YSc3O6 (R-3, No. 148) | r2SCAN+D3(BJ)-ATM | average volume per atom: 13.1 Å³/atom
VRh2Ag (Ama2) | PET-OMat-S (machine-learned potential) | average volume per atom: 14.6 Å³/atom
Mg3Pd2Cu (P4/mmm, No. 123) | r2SCAN meta-GGA | average volume per atom: 15.5 Å³/atom
Pd2AuZn3 (P4/mmm, No. 123), (001) biaxial strain, ε = +1% | vdW-DF3-opt1 | average volume per atom: 14.4 Å³/atom
TaMoAsP (Imm2, No. 44) | DFT-LDA | average volume per atom: 15.3 Å³/atom
SrGa3Si (I4mm) | BLYP | average volume per atom: 23.3 Å³/atom
BaSrCa2S8 (P2, No. 3) | HSE06 hybrid DFT | average volume per atom: 25.8 Å³/atom
In2AlNSb2 (P3m1, No. 156), at 2 gigapascals | HSE06 hybrid DFT | average volume per atom: 24.9 Å³/atom
Y2GaAlN4 (P3m1, No. 156) | PET-OMAD-S (machine-learned potential) | average volume per atom: 14.3 Å³/atom
IrPS (P213, No. 198) | r2SCAN+D3(BJ)-ATM | average volume per atom: 15.0 Å³/atom
SiC (P42/mnm, No. 136) | r2SCAN meta-GGA | average volume per atom: 10.7 Å³/atom; vs expt.: SiC (R3m): volume 10.33 Å³/atom (diffraction)
CaBi (P63/mmc, No. 194) | DFT-LDA | average volume per atom: 32.4 Å³/atom
Mg2CdZnTe4 (P-42m) | SevenNet-0 (machine-learned potential) | average volume per atom: 33.6 Å³/atom
Cu2ZnSiO4 (C2/m, No. 12) | GGA-PBEsol | average volume per atom: 10.3 Å³/atom
La2PtSe (P4/mmm, No. 123) | r2SCAN meta-GGA | average volume per atom: 28.3 Å³/atom
MgAg2PbS4 (P-42m) | GGA-PBEsol | average volume per atom: 24.0 Å³/atom